C$_{3}$BrN (P2$_{1}$/m, monoclinic) by DD-r²SCANH → calculated E$_{g}$ 6.47 eV
SrYAgTe$_{3}$ (Cmcm, orthorhombic) by DFT (r2SCAN) → E$_{form}$ -1.43 eV atom⁻¹
MgCdZnTe$_{2}$Se (C2, monoclinic) by PBEsol+D3(BJ) → hole eff. mass (directional harmonic avg.) 0.297 m0, ΔH$_{mix}$ relative to MgCdZnSe$_{3}$ (Imm2) and MgCdZnTe$_{3}$ (Imm2) 13.25 meV atom⁻¹
CaSbO2Cl (P21/m), -2% biaxial strain in the (001) plane by PET-MAD-S 1.6 (machine-learned potential) → strain energy E$_{s}$ 4.247 meV atom⁻¹, average of the two in-plane principal stresses (tension taken as positive) -1.798 GPa
wurtzite indium(III) antimonide, uniaxially strained by -0.75% along [0001] by DFT (r2SCAN) → lattice parameter a 4.630 Å, unit cell dimension c 7.553 Å, calculated density 5.603 g/cm^3, mean nearest-neighbor separation 2.834 Å, shortest Sb–X distance (X in the first shell) 2.834 Å, maximum first-shell Sb–neighbour separation r$_{max}$ 2.836 Å [measured: InSb (P63mc): a = 4.571, c = 7.522 Å (nanostructure, X-ray diffraction); unstrained InSb (F-43m): density = 5.775 g/cm³ (298 K)]
RuNiSi2 (P4mm) by BLYP → cell volume per atom 13.3 A^3/atom
SrIn$_{4}$ (I4/mmm, tetragonal) by PET-MAD-S 1.6 (machine-learned potential) → cell volume per atom 29.0 A^3/atom
InAl$_{2}$BN$_{4}$ (P-42m, tetragonal), uniaxially strained by +3.6% along [001], zero transverse strain by DFT (r2SCAN) → strain energy E$_{s}$ 12.48 meV atom⁻¹, uniaxial stress (tension positive) 11.18 GPa